DFT results

DFT (PBEsol) predicts that AuFe (R-3m, rhombohedral) (fixed NiFe cell) has an average distance from each atom to its closest neighbor of 2.481 Å and an average distance from the Au site to its 12 nearest neighbors of 2.487 Å.
Measurements on unstrained SiC (8-layer polytype, P63mc) find a volume of 10.34 Å³/atom (diffraction). PET-MAD-S 1.6+D3(BJ) (machine-learned potential) gives 8H-carborundum (uniaxial [1-100] strain of +0.8%) a mean atomic volume of 10.3 Å³/atom.
Experiment gives As2O3 (Fd-3m) a volume of 16.98 Å³/atom (diffraction). r²SCAN+D3(BJ) predicts that arsenolite (diarsenic trioxide) (remark: doubtful: two programs disagree under rev-vdW-DF2) has a mean atomic volume of 16.2 Å³/atom.
DFT (PBE) gives Y3FeIr5 (R-3, rhombohedral) a net spin moment of 0.00 μ_B/atom.
DFT (LDA) predicts that Ga3O4 (Fd-3m, cubic) has an electronic density of states near the Fermi level (within about 0.4 eV) of 0.206 states/eV per atom.
hybrid DFT (HSE06) predicts that ScGaZnO4 (R3m, rhombohedral) has a calculated direct band gap of 3.973 eV.
optB86b-vdW gives cubic perovskite barium ruthenium trioxide (at 6 gigapascals) an electronic density of states near the Fermi level (within about 0.2 eV) of 0.691 states/eV per atom, a spin polarization near the Fermi level of 1.20 % and a maximum site-projected spin moment of 0.731 Bohr magnetons.
MACE-MPA-0 (machine-learned potential) predicts that B2 ScAl (Pm-3m) has a mean atomic volume of 19.6 Å³/atom.
LAK gives CrNbS2O10 (P4) (remark: doubtful) an electronic density of states near the Fermi level (within about 0.4 eV) of 0.157 states/eV per atom and a spin polarization near the Fermi level of 13.10 %.
DFT (r2SCAN) predicts that CuGaCr2Se6 (R3, rhombohedral) (uniaxial [0001] strain of +1%) has a calculated band gap E_g of 0.00 eV.
DFT (PBEsol) gives Ag3VO4 (C2/c) (+3% biaxial strain in the (001) plane) an effective mass of electrons of 1.43 m0.
rev-vdW-DF2 predicts that α-germanium(II) sulfide has an effective mass of electrons of 0.26 m0.